1. Li-Ir-In compound Li2IrIn8 in P4/mmm, #123, (1 0 2) surface: r2SCAN surface energy per unit area 0.6 J/m^2
2. rhodium uranium oxide Rh2UO6 in P42/mnm, #136: r2SCAN volume 12 A^3/atom
3. Hf3InC2 MAX phase: r2SCAN volume 16 A^3/atom
4. barium bismuth oxide Ba4Bi3O11 in Amm2, #38: r2SCAN width of the transparency window above the lowest plasmon 0.75 eV, hyperbolic window width ΔE 0.32 eV, chroma √(a*² + b*²) 7, CIELAB L* 46, a* -1, CIE b* 7
5. strontium niobium nitride Sr5NbN5 in Pbcm, #57: r2SCAN incompressibility 78 GPa
6. Sr4GeN4 in C2/c, #15: r²SCAN+rVV10 theoretical density 4.92 g/cc, energy above the convex hull of competing phases 24 meV per atom, atomization energy per atom 4.28 eV per atom
7. Cd4Te3S in R3m: r2SCAN theoretical direct band gap 0.67 eV
8. Zr-Rh-Cu compound ZrRhCu in Pnma, #62: r2SCAN net spin moment 0.0 μB/atom
9. erbium rhodium copper boride ErRh2CuB in P4/mmm, #123: r2SCAN incompressibility 178 GPa
10. Li4ZnTeO6 in C2, #5: r2SCAN theoretical E_gap 3.6 eV
11. ordered AgTe0.5S1.5 in Cc, #9: an optimally tuned hybrid with spin-orbit coupling theoretical E_gap 2.0 eV
12. Ta4Nb2C5 in C2/m: r2SCAN net spin moment 0.0 μB/atom
13. indium niobate in C2/m, #12: r2SCAN high-frequency dielectric constant ε_∞ (r2SCAN) 4.16
14. Ag2HgGeTeS3 in P1, #1: r²SCANh theoretical E_gap 1.3 eV
15. CuGeAsTe in R3m, #160: r2SCAN thermal-conductivity-weighted median phonon mean free path at room temperature from r2SCAN BTE calculations 66.0 nm, proportion of the scattering of heat-conducting phonons due to four-phonon processes at room temperature with the r²SCAN meta-GGA 11.5 %
16. sodium indium oxide Na3InO3 in P-1, #2: derived from AMSET without the carriers' screening of phonons (r²SCAN's bands fitted to HSE06's, with spin-orbit coupling), and from the phonons' Boltzmann equation (r²SCAN) dimensionless figure of merit at 900 K, optimised over electron concentration, with the phonon thermal conductivity scaled from 300 K 0.1557
17. NaCl-type dysprosium bismuthide: r2SCAN hyperbolic window width ΔE 0.00 eV, chroma √(a*² + b*²) 0.0, CIELAB L* 70, a* 0.00, CIE b* 0.0, lowest plasma energy ħω_p over all polarisations 2.29 eV
18. Ca2Ge3O8 in C2/m, #12, temperature: 300: Boltzmann equation in r²SCAN mean phonon thermal conductivity at room temperature calculated with the r2SCAN functional 7.51 W/m-K, smallest principal value of the lattice thermal conductivity tensor at room temperature from the Boltzmann transport equation with r²SCAN 6.06 W/m-K, κ_L anisotropy (max/min) at room temperature from the r²SCAN phonon BTE 1.65, mean phonon Γ/ω at room temperature (r2SCAN BTE) 2.52 %, wave-like tunneling fraction of the lattice thermal conductivity at room temperature from the Boltzmann transport equation with r2SCAN 6.46 %
19. eulytite (bismuth orthosilicate): DD-r²SCANH with spin-orbit coupling theoretical E_gap 5.8 eV [lab value: optical gap = 4.35 eV (single crystal, transmission cut-off wavelength)]
20. calcium manganese telluride Ca4MnTe5 in I-4, #82: r²SCAN+rVV10 wavenumber of the lowest optical phonon at the Γ point 40 1/cm
21. Be2TeSe in I-42d: r²SCAN with independent particles and HSE06's gap, at 589 nm birefringence at 589 nm (if below the direct band gap) 0.003, refractive index at 589 nm (for photon energies below the direct gap) 2.63
22. niobium silicide Nb3Si in I-4, #82, (1 0 0) surface: r2SCAN surface energy per unit area 2.5 J/m^2
23. Hf4ZrC4 in C2/m: r²SCAN, harmonic frequency of the lowest-lying optic mode at the Brillouin-zone centre (r²SCAN, imaginary taken as negative) 122 1/cm, highest Γ-point phonon frequency without LO-TO splitting (r2SCAN) 658 1/cm, ω_min at cell-doubling q-points (r2SCAN, negative if imaginary) 69 1/cm, largest-magnitude imaginary frequency in the r2SCAN phonon spectrum (shown as negative, 0 if none) 0 1/cm, max. phonon freq. (r2SCAN) 658 1/cm, first moment of the normalized r2SCAN phonon density of states 340 1/cm
24. cesium silver fluoride Cs2Ag2F5 in P4/mmm, #123: r²SCAN+rVV10 theoretical density 5.56 g/cc, energy above the convex hull of competing phases 30 meV per atom, atomization energy per atom 3.45 eV per atom, DOS at E_F 0.20 per eV per atom
25. ordered Hg0.5Zn0.5O in R-3m, #166: an optimally tuned hybrid (PBE-based, with a spin-orbit correction) theoretical difference between the minimum direct gap and the fundamental gap with the optimally tuned hybrid functional 0.07 eV
26. magnesium antimonide MgSb2 in Immm, #71: r²SCAN+rVV10 modulus of rigidity (G) 27 GPa, Young modulus 71 GPa
27. silver mercury indium selenide AgHg2InSe4 in Cm, #8: HSE06 (remark: k-mesh untested) lattice contribution to the a-axis thermal conductivity at room temperature (HSE06 + BTE) 0.39 W/m-K, κ_ph,b (300 K, HSE06 BTE) 0.55 W/m-K, BTE-predicted c-direction phonon thermal conductivity κ_ph at room temperature in HSE06 0.39 W/m-K, direction-averaged LTC in the isotopically pure limit at room temperature (phonon BTE at the HSE06 level) 0.45 W/m-K, lattice thermal conductivity along the most conductive direction at room temperature from the Boltzmann transport equation with HSE06 0.55 W/m-K
28. AlSnO3 in P-31m: r2SCAN lattice contribution to the thermal conductivity at room temperature, maximized over direction (Boltzmann equation, r2SCAN functional) 25.30 W/m-K
29. hafnium rhodium silicide HfRhSi in Pnma, #62, (2 0 1) surface: r2SCAN work function φ 4.1 eV
30. TaFeAs in Pnma: r2SCAN solar absorptivity of a planar surface 44 %, visible light transmittance of a film 200 nm thick 0.00 %, Q_LSP (−ε′/ε″) at 555 nm 0.00, reflectivity R(λ = 555 nm) 52 %
31. platinum selenide PtSe in P42/mmc, #131: r2SCAN lattice thermal conductivity along the a axis at room temperature from the Boltzmann transport equation with r2SCAN 39.62 W/m-K, component of the lattice thermal conductivity tensor along b at room temperature (DFT-r2SCAN, BTE) 39.62 W/m-K, c-axis κ_lat at room temperature from first-principles Boltzmann transport (r²SCAN) 34.49 W/m-K, thermal-conductivity-weighted median phonon mean free path at room temperature from r2SCAN BTE calculations 180.0 nm, mean κ_lat at room temperature with no phonon–isotope scattering (r2SCAN phonon BTE) 38.91 W/m-K, four-phonon scattering fraction for heat-carrying modes at room temperature from the Boltzmann transport equation with r2SCAN 8.8 %
32. Ru-Rh compound RuRh7 in Fm-3m, #225: phonons alone in r²SCAN, at 300 K electron λ_mfp (300 K, r2SCAN, any SOC correction applied) 6.1 nm, resistivity due to electron-phonon scattering at room temperature 7.17 micro-ohm cm